First-principles data

formula	symmetry	system	method	remark	result	measured
CuAlI₄	C2/m	2D sheet, 2L	PBE+D3(BJ)	-	cleavage energy Ecl 0.27 J/m^2	-
Ti₄C₃N	R3̄m	(112̄0) surface plane, film 4.5 angstroms in thickness	BLYP	-	calculated bandgap 0.00 eV	-
RuCuAl₄	R3̄m	(112̄0) surface plane, film 8.2 angstroms in thickness	DFT (PBEsol)	-	density of states within about 0.2 eV of the Fermi energy 0.484 states/eV per atom	-
KSnAs	P6₃mc	(101̄0) surface plane, film 3.6 angstroms in thickness	DFT (r2SCAN)	-	valence band maximum below the vacuum level 4.36 eV	-
Mn3InC	Pm-3m	-	DFT (PBEsol)	-	density of states within about 0.4 eV of the Fermi energy 0.946 states/eV per atom; spin polarisation in the vicinity of the Fermi level -29.98 %; shear modulus (VRH average) 122.0 GPa; aggregate Young's modulus Y (VRH) 307.4 GPa; elastic stiffness coefficient c11 408.0 GPa; elastic stiffness coefficient c12 115.2 GPa	-
fcc Cu	-	(111) surface plane, film 10.3 angstroms in thickness	DFT (PBEsol)	-	surface energy 1.62 J/m^2	Cu (Fm-3m): mean surface energy 1.65 J/m² (solid-vapour)
LaRu₂Si₂	I4/mmm	(100) surface plane, film 6.3 angstroms in thickness	DFT (PBE)	-	density of states within about 0.2 eV of the Fermi energy 0.664 states/eV per atom	-
GeBi2Te4	R-3m	sheet, 2 layers	rev-vdW-DF2	-	conduction band minimum below the vacuum level 4.42 eV	-
Co₄NiSi₁₀	P1̄	Ir replacing Co (site 2 of 2), 1 in every 8 substituted	SevenNet-0 (machine-learned potential)	-	ΔE_sub 0.18 eV	-
ordered Al₀.₃In₀.₅Ga₀.₂As	Pm	-	DFT (PBEsol)	-	ΔH_mix relative to In₄GaAs₅ (R3m) and Al₄GaAs₅ (R3m) 6.254 meV atom⁻¹	-
hP12-WB₂	-	Cl replacing B (site 1 of 3), 1 in every 32 substituted	DFT (PBE)	doubtful: it includes the strain energy of another functional's geometry	ΔE_sub 6.27 eV	-
ordered Ga₀.₈Al₀.₂P	Imm2	-	DFT (PBEsol)	-	harmonic mean of the directional hole effective masses 0.225 m₀	-
RbKBa6	P-6m2	neutral Rb-on-Ba antisite (site 1 of 2), 24-atom cell	DFT (PBEsol)	-	density of states within about 0.4 eV of the Fermi energy 1.557 states/eV per atom	-
Nb₂AlC MAX phase	P6₃/mmc	(112̄0) surface plane, film 6.2 angstroms in thickness	PET-OMAD-S (machine-learned potential)	-	surface energy 2.64 J/m^2	-
Ti₂TaAl₃	Pmmm	(110) surface plane, film 4.6 angstroms in thickness	RPBE	doubtful: it includes the strain energy of another functional's geometry	surface energy 1.78 J/m^2	-
HgSbS₃	-	2D sheet	GLLB-SC	-	harmonic mean of the directional hole effective masses 1.032 m₀	-
Ge₆SiC	P3m1	Bi replacing Ge (site 5 of 6), 1 in every 24 substituted	DFT (PBE)	-	a 3.906 Å; c-axis lattice parameter 12.76 Å; avg. dopant–NN distance (4 neighbors) 2.661 Å; relative change in mean atomic volume 3.032 %	-
ordered In₀.₆Al₀.₄P₀.₆As₀.₄	R3m	(112̄0) surface plane, film 6.2 angstroms in thickness	WC	-	valence band maximum below the vacuum level 5.21 eV	-
ordered Ga₀.₅Al₀.₅P	P3m1	-	PET-MAD-S 1.6+D3(BJ) (machine-learned potential)	-	volume 20.1 Å³ per atom	-
α-Al2O3	R-3c	(0001) surface, 8.8 Å film	HSE06@PBE	-	valence band maximum below the vacuum level 7.86 eV	-
ThCl₄	I4₁/amd	-	DFT (r2SCAN)	-	volume 27.7 Å³ per atom	volume 26.98 Å³/atom (diffraction)
BaBrI	-	neutral I vacancy in a sheet, 36-atom simulation cell	PBE+D3(BJ)	-	net spin magnetization integrated over the cell 1 μB; highest spin moment of any atom 0.330 μB	-
CdCl2-type CoCl₂	-	2D sheet, 5L	r²SCAN+rVV10	-	conduction band minimum below the vacuum level 5.36 eV	-
3R-MoS2	R3m	sheet, 3 layers	DFT (LDA)	-	cleavage energy Ecl 0.21 J/m^2	-